Simulation summary

r2SCAN+rVV10 predicts that orthorhombic Hg2 Pd1 Sn1 in Cmce, no. 64 has a theoretical band gap Eg of 0.00 eV. hybrid DFT (HSE06) predicts that trigonal Br1 Si1 in P-3m1, no. 164 has a theoretical band gap Eg of 1.88 eV. hybrid DFT (HSE06) predicts that BaV13O18 in R-3 has a theoretical band gap Eg of 1.67 eV. hybrid DFT (HSE06) gives monoclinic Li1 Mn6 O12 in P2/m, no. 10 a theoretical band gap Eg of 0.70 eV. hybrid DFT (HSE06) gives rhombohedral Br3 Cl6 Cu2 Rb3 in R-3c, no. 167 a theoretical band gap Eg of 1.51 eV. DFT (r2SCAN) predicts that Pt2NiGa in I4/mmm has a theoretical band gap Eg of 0.00 eV. r2SCAN+rVV10 predicts that hexagonal Bi1 O6 Si1 V1 in P-6c2, no. 188 has a theoretical band gap Eg of 1.09 eV. DFT (r2SCAN) predicts that ZrVGe2 in Cmmm has a theoretical band gap Eg of 0.00 eV. DFT (r2SCAN) predicts that orthorhombic Ca1 Cu2 O3 in Pmmn, no. 59 has a theoretical band gap Eg of 1.16 eV. DFT (r2SCAN) predicts that hexagonal Fe3 Ga5 O12 in P-6m2, no. 187 has a theoretical band gap Eg of 1.27 eV. Measurements on Al1 N1 (P63mc) find a band gap of 6.1 eV. GW (G₀W₀@HSE06) predicts that cubic Al1 N1 in Pm-3n, no. 223 has a theoretical band gap Eg of 5.13 eV. hybrid DFT (HSE06) gives rhombohedral Be4 Li1 P3 in R-3m, no. 166 a theoretical band gap Eg of 1.45 eV. r2SCAN+U predicts that Ni2IrO5 in C2/m has a theoretical band gap Eg of 0.00 eV. hybrid DFT (HSE06) gives orthorhombic Cu1 N3 Zr2 in Immm, no. 71 a theoretical band gap Eg of 1.54 eV. hybrid DFT (HSE06) gives tetragonal Ba3 F12 In2 in P4/mbm, no. 127 a theoretical band gap Eg of 7.05 eV. DFT (r2SCAN) predicts that hexagonal Fe2 Ir1 Ni2 in P6₃/mmc, no. 194 has a theoretical band gap Eg of 0.00 eV. As measured, Bi1 Mn1 O3 (monoclinic distorted perovskite, C2/c) has a band gap of 0.9 eV (powder, soft X-ray emission and absorption). HSE06+D3 gives monoclinic Bi1 Mn1 O3 in Cc, no. 9 a theoretical band gap Eg of 1.94 eV. GW (G₀W₀@r2SCAN) predicts that monoclinic La3 O6 Y1 in C2/m, no. 12 (start: r²SCAN) has a theoretical band gap Eg of 5.76 eV. hybrid DFT (HSE06) predicts that tetragonal Ba1 Br1 Na1 Po1 in P4/nmm, no. 129 has a theoretical band gap Eg of 2.53 eV. DFT (r2SCAN) predicts that trigonal Bi1 F1 Te1 in P3m1, no. 156 has a theoretical band gap Eg of 1.43 eV. DFT-PBEsol predicts that orthorhombic Cr1 Ir4 Mn1 in Pmmn, no. 59 has a theoretical band gap Eg of 0.00 eV. As measured, Sb2Se1.5Te1.5 (alloy) has an optical gap of 0.09 eV (optical properties). hybrid DFT (HSE06) gives Sb4Te3Se3 in Cm a theoretical band gap Eg of 0.31 eV. DFT (r2SCAN) predicts that HfW4C5 in R3m has a theoretical band gap Eg of 0.00 eV. r2SCAN+rVV10 predicts that GeBPO5 in P21/c has a theoretical band gap Eg of 3.20 eV.